Within PET-MAD-S 1.6 (machine-learned potential), trigonal BGe2V (No. 156) is found to have a VRH shear modulus G of 31.56 GPa, an aggregate Young's modulus Y (VRH) of 83.50 GPa, an elastic stiffness coefficient c11 of 144.6 GPa, an elastic stiffness coefficient c12 of 70.74 GPa, an elastic stiffness coefficient c13 of 29.64 GPa and an elastic stiffness coefficient c33 of 160.4 GPa. The (11-20) surface plane of ilmenite-type MgO3Si (d_slab = 4.8 Å) was studied in PBE, where its electron affinity (EA) equals 3.03 eV. The (001) surface of GeO2 (I41/amd) (6.8 Å film) was studied in PBE+D3, where its E_vac − E_F equals 6.83 eV. Experiment gives GeO2 (rutile, P42/mnm) a work function of 5.5 eV. Within PBEsol, the (001) surface plane of α-Ta (d_slab = 16.6 Å) (remark: doubtful: it includes the strain energy of another functional's geometry) is found to have a surface energy per unit area of 2.77 J m⁻². Measurements on Ta (bcc, Im-3m) find a mean surface energy of 2.8 J/m². Within vdW-DF-cx, a neutral O vacancy (next to 1 Cu) in Cu2InAlO4 (R-3m) (32-atom cell, from the pure elements) (remark: doubtful: it includes the strain energy of another functional's geometry) is found to have a defect formation enthalpy ΔH_f of 3.58 eV. Within PBEsol, the (110) surface plane of Heusler Co2GeNi (No. 225) (d_slab = 5.9 Å) is found to have a surface energy per unit area of 1.99 J m⁻². Within HSE06@PBE, monoclinic barium strontium gallium telluride BaSrGa4Te8 (No. 5) is found to have a calculated maximum gap around the Fermi energy of 0.702 eV and a calculated HOMO-LUMO energy gap ΔE_HL of 0.702 eV. Within PET-OMat-S (machine-learned potential), tetragonal lead hafnium oxide PbHfO3 (No. 99) is found to have a V/N of 14.5 Å³ per atom. Measurements on PbHfO3 (Pbam) find a volume of 13.97 Å³/atom (diffraction). Within GLLB-SC, the (110) surface plane of indium phosphide InP (d_slab = 6.2 Å) is found to have a calculated bandgap of 1.44 eV. As measured, bulk InP (F-43m) has a band gap of 1.34 eV (298 K). The (010) surface plane of orthorhombic hafnium titanium nitride HfTiN (No. 31) (d_slab = 10.4 Å) was studied in PBE, where its E_vac − E_F equals 3.71 eV. Within MACE-MPA-0 (machine-learned potential), tetragonal Al2AsSb (No. 115) is found to have a VRH shear modulus G of 28.29 GPa, an aggregate Young's modulus Y (VRH) of 73.39 GPa and a mixing enthalpy with respect to F-43m AlSb and F-43m AlAs of 35.15 meV per atom. Within PBE, tetragonal CGeSi2 (No. 115) (remark: doubtful: it includes the strain energy of another functional's geometry) is found to have a mixing enthalpy with respect to F-43m SiGe and F-43m SiC of 429.1 meV per atom.